## F6 Rb2 Zr1 (P-3m1)
PBEsol results
remark: the highest of several in any direction
LO phonon frequency at Γ: 573 1/cm

## CdI2-type TiCl2 (P-3m1)
PBE results
formation energy: -1.5 eV/atom
lab value: formation enthalpy -513.8 kJ/mol (298 K)

## rock-salt TiN (Fm-3m)
PET-OMat, Reuss's bound at 300 K, on a structure that the potential relaxed and DFT didn't results
bulk elastic modulus: 263 GPa
lab value: bulk modulus 318 GPa (rock-salt)

## Cr2 Ni1 O4 (Fd-3m)
rev-vdW-DF2 results
formation energy: -1.7 eV/atom
lab value: formation enthalpy -1375.7 kJ/mol (cubic, 298 K)

## Au3 Tm1 (Pmmn)
LDA results
volume per atom: 18 A^3/atom
lab value: volume 18.83 Å³/atom (diffraction)

## spherocobaltite (CoCO3)
vdW-DF2 results
volume per atom: 10 A^3/atom
lab value: volume 9.37 Å³/atom (diffraction)

## anatase TiO2
HSE06 results
lattice parameter along the a axis: 3.761 Å
unit-cell parameter c: 9.588 Å
lab value: a = 3.782, c = 9.502 Å (anatase, single crystal, diffraction)

## marcasite FeTe2 (Pnnm)
PBE results
formation energy: -0.2 eV/atom
lab value: formation enthalpy -17.2 kcal/mol (298 K)

## CrSb2 (Pnnm)
BEEF-vdW results
remark: in its own antiferromagnetic order
total magnetic moment per atom: 0.0 μB per atom
lab value: CrSb2 (I4/mcm): saturation moment per atom 0.4 μB (saturation moment)

## YAP (YAlO3)
r2SCAN results
lattice parameter along the a axis: 5.324 Å
cell length b: 7.376 Å
lab value: a = 5.32 Å (powder XRD, on the paper's own axes)

## calcite-type ZnCO3
HSE06 results
formation energy: -1.5 eV/atom
lab value: formation enthalpy -194.2 kcal/mol (precipitated)

## BaGa2Si2O8 (C2/c)
PBE results
formation energy: -2.5 eV/atom

## LiZnP (F-43m)
MS2 results
formation energy: -0.5 eV/atom

## F3 Mn1 Na1 (Pnma)
r2SCAN results
calculated min. direct gap: 3.26 eV

## zinc-blende ZnS (F-43m)
MS2 results
TO phonon wavenumber at the Brillouin zone centre: 276 1/cm
lab value: zone-centre TO phonon 282 cm⁻¹ (zincblende)

## AlB2-type ZrB2 (P6/mmm)
revTPSS results
lattice parameter along the a axis: 3.161 Å
unit-cell parameter c: 3.515 Å
lab value: a = 3.169, c = 3.53 Å (hexagonal)

## LiGaSe2 (Pna21)
PBEsol results
calculated bandgap energy: 2.2 eV
lab value: band gap 3.65 eV (single crystal, 298 K)

## Cl3 Y1 (C2/m)
HSEsol results
calculated min. direct gap: 6.38 eV

## sphalerite-type CuF
HSE06 results
volume per atom: 14 A^3/atom

## Co2Al5 (P63/mmc)
vdW-DF2 results
Co spin magnetic moment ms: 0.00 μ_B

## rock-salt BaS (Fm-3m)
RPBE results
εs: 17
lab value: static permittivity 11.3

## ceria (CeO2)
r2SCAN results
εs: 28
lab value: static permittivity 21.2

## β-Ag2Te (P2_1/c)
PBE0 results
volume per atom: 23 A^3/atom
lab value: volume 22.58 Å³/atom (295 K, diffraction)

## fcc Pt
revTPSS results
bulk elastic modulus: 291 GPa
lab value: bulk modulus 278.3 GPa (fcc)

## In2 Te3 (Imm2)
B3LYP results
volume per atom: 41 A^3/atom
lab value: In2 Te3 (F-43m): volume 35.18 Å³/atom (diffraction)

## NbN (Fm-3m)
HSEsol results
bulk elastic modulus: 364 GPa
lab value: bulk modulus 348 GPa

## C40 VSi2 (P6_422)
BEEF-vdW results
V spin magnetic moment ms: 0.00 μ_B

## hcp Ho
optB86b-vdW results
remark: 4f moments left out
Ho spin magnetic moment ms: 0.00 μ_B
lab value: ordered moment 9.5 μB (hexagonal, for Ho, neutron diffraction)

## cubic Sc2O3 (Ia-3), based on the r2SCAN crystal structure
G0W0@HSE06 results
calculated min. direct gap: 7.01 eV
lab value: band gap 6.0 eV (cubic)

## chalcopyrite CuInSe2 (I-42d)
PBE+D3 results
longitudinal sound velocity: 3.94 km s⁻¹
shear sound velocity: 1.93 km s⁻¹
Debye temp.: 219 K
lab value: longitudinal speed of sound 3.77 km/s (diamond-like, literature experiment), transverse speed of sound 2.1 km/s (diamond-like, literature experiment), Debye temperature 222 K (limit T to 0 K)

## Bi2 Ca1 (Cmcm)
HSE06+D3 results
Debye temp.: 188 K
lab value: Debye temperature 157 K (orthorhombic ZrSi2 type, single crystal, calorimetric, low-temperature specific heat in 500 Oe)

## Na2WO4 (Fd-3m)
revPBE+D3 results
remark: of the electrons alone, at long wavelengths
optical index n: 1.67
birefringence Δn: 0.000
lab value: refractive index 1.679 (powder, at 589 nm, grain immersion)